Computed values

compound  space group  system  functional  theoretical band gap [eV]  expt.
HfZrTi2As2  I4mm  (100) surface, 3.7 Å film  HISS  0.0  -
Ni2Ti6N  C2/m  -  PBEsol+DMFT  0.0  -
orthorhombic antiperovskite Ba3SiO  -  -  SG4  0.3  band gap 0.62 eV (orthorhombic inverse perovskite, ceramic, 300 K, diffuse reflectance)
ZrSc3  -  film with its surfaces parallel to the (0001) planes, approximately 8 Å thick, with Lu on the outermost Sc sites  HSE12s  0.0  -
(110)-oriented Ga3As2Sb surface  Cmc21  thickness t = 8.1 Å  HISS+SOC  1.9  -
(100)-oriented Zn4Rh2Y surface  P42/mnm  thickness t = 14.7 Å  HSE06  0.0  -
Cu3Si  -  film with its surfaces parallel to the (0001) planes, roughly 8 angstroms thick  LDA  0.0  -
CdMgSeTe  Cc  -  PBEsol  1.4  -
Ta3Mo5  I4/mmm  (100) surface, 11.2 Å film  HSE06  0.0  -
(0001)-oriented hexagonal LaBr3 surface  P63/m  thickness t = 20.0 Å  sX-LDA  4.3  bulk LaBr3 (P63/m): optical gap 5.4 eV (10 K, synchrotron luminescence excitation spectra)
ZrAu3  Pmmn  -  HISS+SOC  0.0  -
(100)-oriented Y2NBi surface  P4/nmm  thickness t = 4.5 Å  r²SCAN  1.1  -
(10-10)-oriented NiRu5 surface  R32  thickness t = 6.6 Å  HSE06  0.0  -
(100)-oriented SnCd2GeAs4 surface  I-4  thickness t = 15.1 Å  PBEsol  0.6  -
(100)-oriented ordered Si0.5Sn0.5 surface  Pnnm  hydrogen-terminated film, 12.0 Å thick  mBEEF  1.6  -
(11-20)-oriented NbRbCl6 surface  R-3m  thickness t = 4.8 Å  HSE06  3.6  -